{"formula": "ordered Ge0.375Si0.625", "sg": "P3m1", "xc": "HSE", "calculated VBM–CBM gap [eV]": 0.83}
{"formula": "BaSrTi2O6", "sg": "P4/mmm", "xc": "RPBE", "CBM effective mass [mₑ]": 0.59}
{"formula": "Ti3MoSi3Ge", "sg": "Pm", "case": "-1% biaxial strain in the (001) plane", "xc": "GGA-PBEsol", "calculated VBM–CBM gap [eV]": 0.00}
{"formula": "In2PSb", "sg": "Pmn21", "xc": "GGA-PBE", "density [g/cm³]": 5.109, "mean distance to the closest neighbouring atom [Å]": 2.647, "lattice parameter along the a axis [Å]": 4.443, "b lattice parameter [Å]": 8.925, "c [Å]": 6.268, "avg. NN distance at the P site (4 neighbors) [Å]": 2.617}
{"formula": "BiKGe2O6", "sg": "I-42m", "xc": "r²SCAN", "CBM effective mass [mₑ]": 0.42}
{"formula": "Pt3Fe5", "sg": "Cmmm", "xc": "GGA-PBE", "DOS within ~0.2 eV of EF [states/eV per atom]": 0.902, "spin polarization near the Fermi level [%]": -54.34, "maximum atom-resolved spin moment [μB]": 2.825}
{"formula": "Ni2Co2Zr3Si5", "sg": "Pmm2", "case": "using the Ti3Co2Ni2Si5 cell parameters", "xc": "AM05", "DOS within ~0.4 eV of EF [states/eV per atom]": 0.351}
{"formula": "Hf5NbN6", "sg": "P-3m1", "case": "+1% biaxial strain in the (0001) plane", "xc": "GGA-PBEsol", "DOS within ~0.4 eV of EF [states/eV per atom]": 0.322}
{"formula": "NaCl-type HfB", "xc": "GGA-PBE", "volume [A^3/atom]": 14.2}
{"formula": "Al2Ga4P3As3", "sg": "P3m1", "case": "ε_[11-20] = +0.5%, uniaxial", "xc": "GGA-PBEsol", "hole effective mass (harmonic mean over directions) [mₑ]": 0.230, "energy difference ΔE with respect to the unstrained lattice [meV atom⁻¹]": 0.171, "axial stress under uniaxial loading (tensile positive) [GPa]": 0.603}
{"formula": "LiCuSn2", "sg": "P-3m1", "xc": "GGA-PBE", "formation energy from the elements [eV/atom]": -0.13}
{"formula": "ordered In0.8Al0.2P", "sg": "R3m", "case": "using the In4AlAs5 cell parameters", "xc": "DFT-LDA", "calculated VBM–CBM gap [eV]": 0.38, "experiment": "In0.8Al0.2P (P63mc): band gap 1.8 eV (nanostructure, 300 K, broad cathodoluminescence peak assigned to the shell)"}